PBEsol gives ferroelectric NaNO₂ an elastic constant C33 of 63.9 GPa, an elastic constant C44 of 12.5 GPa and an elastic constant C66 of 10.1 GPa.
r2SCAN+rVV10 gives ferroelectric NbLiO₃ (R3c) a volume of 10.5 Å³ per atom. When it is measured, the volume is 10.62 Å³/atom (diffraction).
r2SCAN+D4 predicts that spinel V₂CuS₄ has a theoretical band gap of 0.00 eV. Experimentally, V2CuS4 (Fd-3m) has a band gap of 0 eV (spinel, a metal, no gap).
r2SCANh predicts that rocksalt LaTe has an isotropic shear modulus of 23.3 GPa, an isotropic Young's modulus of 61.8 GPa, an isotropic Poisson's ratio of 0.329, an elastic constant C11 of 150 GPa, an elastic constant C12 of 15.5 GPa and an elastic constant C13 of 15.5 GPa.